First-principles data

zinc-blende gallium nitride, +2.4% [001] uniaxial strain / Tersoff (force field) / lowest q = 0 optical phonon frequency ν_opt (minus sign if imaginary): 778.0 cm⁻¹
ZnAl3 (space group Pm-3m) / PET-OMat-S (machine-learned potential) / formation enthalpy: 0.03 eV atom⁻¹
TaRuPb2O6 (space group Pmm2) / rev-vdW-DF2 / volume per atom: 13.0 Å^3/atom
aluminum fluoride (space group Pm-3m) / PBEsol / calculated density: 2.981 g/cm3 / mean distance to the closest neighbouring atom: 1.802 Å / unit-cell edge length a: 3.603 Å / average distance from the Al site to its 6 nearest neighbors: 1.802 Å [measured: AlF3 (R-3c): density = 3.07 g/cm³ (288 to 298 K)]
WAgO3 (space group Pm-3m) / LDA / volume per atom: 11.4 Å^3/atom
4H-tin disulfide (space group P6_3mc), (0001) in-plane biaxial strain of +1.6% / r²SCAN+D3(BJ) / ε∞ (isotropic average): 7.323 [measured: unstrained SnS2 (P-3m1): electronic permittivity = 5.7 (along c)]
yttrium scandate (space group P3m1) / GW (G₀W₀@LDA) / calculated electronic band gap: 5.70 eV [measured: YScO3 (phase not stated): band gap = 5.8 eV (film, co-sputtered on Ge)]
wurtzite boron antimonide / PBEsol / calculated density: 6.160 g/cm3 / mean distance to the closest neighbouring atom: 2.260 Å / unit-cell edge length a: 3.684 Å / lattice parameter c: 6.081 Å / average distance from the Sb site to its 4 nearest neighbors: 2.264 Å
ZrRuPBr (space group Pmm2) / optB88-vdW / ⟨vF⟩: 5.013 10⁵ m/s
SnTiSi2O8 (space group P3), at p = 4.5 GPa / PBEsol / unit-cell edge length a: 4.984 Å / lattice parameter c: 9.411 Å / calculated density: 2.876 g/cm3 / mean distance to the closest neighbouring atom: 1.692 Å / shortest bond length from O to its first coordination sphere: 1.600 Å / maximum distance from O to its first-shell neighbors: 1.929 Å
B2NP (space group P3m1) / r²SCAN+D3(BJ) / density of electronic states g(E) within roughly 0.4 eV on either side of the Fermi level: 0.229 states/eV per atom
Sr2RuSnO6 (space group I4/m), +1% biaxial strain in the (100) plane / MACE-MPA-0 (machine-learned potential) (remark: not the ground state) / E_strain: 1.897 meV/atom / average of the two in-plane principal stresses (tension taken as positive): 2.272 GPa
Nowotny–Juza lithium zinc phosphide / PBEsol / lowest q = 0 optical phonon frequency ν_opt (minus sign if imaginary): 236.0 cm⁻¹
Sr2MgTeO6 (space group P4/mmm), at p = 2 GPa / HSE03 / calculated electronic band gap: 0.19 eV
Ru2CeSi2 (space group I4/mmm), (100) in-plane biaxial strain of -2% / PBEsol / density of electronic states g(E) within roughly 0.2 eV on either side of the Fermi level: 1.060 states/eV per atom / maximum local spin moment: 0.000 μB / E_strain: 9.471 meV/atom / average of the two in-plane principal stresses (tension taken as positive): -4.870 GPa
sodium disulfide (space group F-43m) / r2SCAN (remark: doubtful: it includes the strain energy of another functional's geometry) / E − E(P-62m): 853.4 meV/atom
MoCu (space group P4/mmm) / RPBE / volume per atom: 14.2 Å^3/atom
NiAs-type titanium monosulfide / PBE / density of electronic states g(E) within roughly 0.2 eV on either side of the Fermi level: 0.626 states/eV per atom
AuCuSn2 (space group P3m1), -1% uniaxial strain along [0001] / LDA (remark: doubtful) / E_strain: 1.065 meV/atom
PtRb2C2 (space group P-3m1) / r2SCAN / electron effective mass: 0.29 mₑ
Si15C (space group Amm2) / PBE / volume per atom: 19.0 Å^3/atom
2H-silicon carbide, (0001) in-plane biaxial strain of +1.5%, no out-of-plane cell relaxation / PBE0@PBE / calculated electronic band gap: 3.96 eV [measured: unstrained SiC (2H, P63mc): band gap = 3.2 eV]
ZrSeTe, nanosheet / HSE06 (remark: doubtful) / ionization potential (IP): 6.09 eV
Eu4Dy6Si17 (space group Imm2) / PBE+U / unit-cell edge length a: 8.393 Å / unit-cell edge length b: 19.62 Å / lattice parameter c: 6.919 Å